YbMgSn (P31m), substitutional In impurity at the Sn site (InSn) (next to 3 Mg and 6 Yb), site fraction 1/9 | optB86b-vdW (remark: doubtful: it includes the strain energy of another functional's geometry) | substitutional energy 0.98 eV
CoPtSe4, free-standing 2D crystal | DFT-PBEsol | density of states N(E) averaged over approximately E_F ± 0.4 eV 0.788 states/eV per atom
Pd2Ag7 (10-10) (P-31m), 12.8-Å-thick slab | GAM (remark: doubtful) | density of states N(E) averaged over approximately E_F ± 0.2 eV 0.368 states/eV per atom
Sc6Al2O (111) (Fm-3m), 5.1-Å-thick slab | r2SCAN+rVV10 | density of states N(E) averaged over approximately E_F ± 0.2 eV 1.203 states/eV per atom
Ti10CuSb5 (C2), neutral H interstitial defect (H_i), 32 atoms/cell | DFT-HSE06 | density of states N(E) averaged over approximately E_F ± 0.4 eV 0.543 states/eV per atom
Fe4Pd5 (I4/mmm) | DFT-PBEsol | cell volume per atom 13.4 Å^3/atom
Nb5Te4 (I4/m), substitutional Al impurity at the Nb site (AlNb) (7-fold site), 10% Al substitution | DFT-r2SCAN | unit-cell parameter c 3.909 angstrom | average of the 7 shortest interatomic distances from the doping site 2.811 angstrom | change in average atomic volume 4.753 %
Ba4NiO6 (R-3c) | AK13 | calculated max. energy gap near E_F 1.374 eV | calculated energy of the lowest unoccupied state relative to the highest occupied state 1.374 eV
V2Pd9Bi (P4/mmm) | DFT-PBEsol | cell parameter a 3.906 angstrom | unit-cell parameter c 11.81 angstrom
Ti2TaNi (110) (P4/mmm), 4.2-Å-thick slab | PBEsol+DMFT | maximum long-time d-shell magnetic moment in the paramagnetic phase 0.281 μ_B | largest instantaneous d-shell magnetic moment 1.673 μ_B | mass enhancement factor 1.235
V4In2CN (10-10) (P-3m1), 5.2-Å-thick slab | DFT-PBEsol | E_surf 2.53 J m-2
zircon gadolinium vanadate | DFT-PBEsol | cell volume per atom 13.5 Å^3/atom [expt.: volume 13.86 Å³/atom (293 K, diffraction)]